Calculated properties

WCrO6, free-standing 2D crystal, in the unit cell of WMoO6 | SevenNet-0 (machine-learned potential) (remark: without LO-TO splitting) | ω_max(Γ): 1022 cm-1
Hf3Si3N8 in R3, rhombohedral | DFT-PBE | computed min. direct gap: 2.770 eV
Ta3CN2 in Amm2, orthorhombic | DFT-PBE | density of states within about 0.4 eV of the Fermi energy: 0.408 states/eV per atom | energy measured from that of the Imm2 ordering with an unlike-pair fraction of 50%: 13.32 meV/atom
9R metallic lithium in R-3m, rhombohedral, +1% uniaxial strain parallel to [0001] | DFT-PBEsol | unit-cell parameter a: 3.032 angstrom | c-axis lattice parameter: 22.83 angstrom | ρ_calc: 0.571 g/cc | mean distance to the closest neighbouring atom: 3.032 angstrom | smallest first-neighbour distance of lithium: 3.032 angstrom | longest center-to-vertex distance in the Li coordination polyhedron: 3.082 angstrom [lab value: unstrained Li (9-layer polytype, R-3m): a = 3.101, c = 22.765 Å (polycrystal, 20 K, neutron powder diffraction by Berliner et al.); unstrained Li (Im-3m): density = 0.534 g/cm³ (at STP)]
magnesium hafnate in I4/mcm, tetragonal | DFT (LDA) | lowest q = 0 optical phonon frequency ν_opt (minus sign if imaginary): -280.5 cm-1
BeHgZn2Te4 in I-42m, tetragonal | DFT-PBEsol | atomic volume: 27.9 Å³ per atom
PdNi in R-3m, rhombohedral, R-3m before relaxation | DFT-PBE | atomic volume: 13.3 Å³ per atom
AgCu5Sn2 in Amm2, orthorhombic | DFT-PBEsol | density of states within about 0.2 eV of the Fermi energy: 0.255 states/eV per atom
rock-salt baria in Fm-3m, cubic | revTPSS | computed E_g: 2.01 eV [lab value: band gap = 3.98 eV (NaCl structure, 2 K, direct, at X)]
Ba2LaSbO6 in R-3 | GW (G0W0 from PBE) | computed E_g: 5.52 eV
Ta3V3C2N in P3, trigonal, in the unit cell of Ta3Nb3C2N | DFT-r2SCAN | density of states within about 0.2 eV of the Fermi energy: 0.483 states/eV per atom
MnGa4 in Im-3m, cubic | WC | total magnetic moment per atom: 0.00 μB/atom
NbW2 in I4/mmm, tetragonal, (001) biaxial strain, ε = -1.6% | DFT-PBE | atomic volume: 16.4 Å³ per atom
Fe2Pt3Pd3 in P-4m2, tetragonal | PET-OMat-S (machine-learned potential) | ΔE_f: -0.17 eV/atom
GePbC in P3m1, trigonal | DFT-PBE | density of states within about 0.2 eV of the Fermi energy: 0.318 states/eV per atom
PbSnF2I2 in P4mm | DFT-r2SCAN | ΔE_f: -1.63 eV/atom
ordered W0.5Mo0.5Te2, free-standing 2D crystal, ε_biax = +2.4% in plane | WC | computed E_g: 0.88 eV
SrCaZrTiO6 in P4/n, -2.4% uniaxial strain along [110] | DFT-PBE | computed E_g: 2.77 eV
Nb3TiO8 in C222, orthorhombic | DFT-PBEsol | computed E_g: 0.00 eV
GaAl2BAs4 in Pmm2, orthorhombic | DFT-PBEsol (remark: doubtful) | relative permittivity ε_r (electronic contribution, averaged over directions): 11.87 | polarization-averaged long-wavelength refractive index: 3.446
Zn2Al5 in C2/m, monoclinic, (001) biaxial strain, ε = -1.5% | DFT-r2SCAN | density of states within about 0.2 eV of the Fermi energy: 0.352 states/eV per atom | average in-plane normal stress (+ tensile, − compressive): -1.865 GPa
CsTlIBr in P4/mmm, tetragonal | PET-MAD-S 1.6 (machine-learned potential) | atomic volume: 47.8 Å³ per atom
GeS2 in Pa-3 | r2SCAN+D3(BJ) (remark: doubtful: it includes the strain energy of another functional's geometry) | energy relative to the I-42d phase: 423.8 meV/atom
ordered Ga0.2Al0.8As in Imm2, orthorhombic, -0.5% uniaxial strain parallel to [001] | DFT (LDA) | static dielectric constant: 12.1
beta-tritin tetranitride | DFT-PBEsol | atomic volume: 16.5 Å³ per atom
CoAgCu2Al6 in P3m1, -0.8% uniaxial strain along [0001] | DFT-PBEsol | computed E_g: 0.00 eV
MnFe6Ni in P4/mmm, tetragonal | MACE-MPA-0 (machine-learned potential) | lowest q = 0 optical phonon frequency ν_opt (minus sign if imaginary): 121.1 cm-1
HgBa2CuO4 in P4/mmm, +1.5% biaxial strain in the (001) plane | MACE-MPA-0 (machine-learned potential) | atomic volume: 19.4 Å³ per atom
Sr3ZrHfTiO9 in Amm2, orthorhombic, +1.5% biaxial (100) strain at constant perpendicular cell length | PET-OMAD-S (machine-learned potential) | E(ε) − E(0): 6.766 meV/atom | average in-plane normal stress (+ tensile, − compressive): 5.286 GPa
PtNi3Al4 in P4/mmm, +2% biaxial strain in the (100) plane | DFT-PBE | c-axis lattice parameter: 3.004 angstrom | ρ_calc: 7.686 g/cc | mean distance to the closest neighbouring atom: 2.531 angstrom | smallest first-neighbour distance of platinum: 2.627 angstrom | longest center-to-vertex distance in the Pt coordination polyhedron: 3.007 angstrom | lattice strain perpendicular to the (100) planes: -2.829 %
Zn2PI in R3m, rhombohedral | PET-MAD-S 1.6+D3(BJ) (machine-learned potential) (remark: without LO-TO splitting) | ω_max(Γ): 367 cm-1
cubic titanium disulphide in Fd-3m, cubic | GFN1-xTB (tight binding) (remark: without LO-TO splitting) | ω_max(Γ): 334 cm-1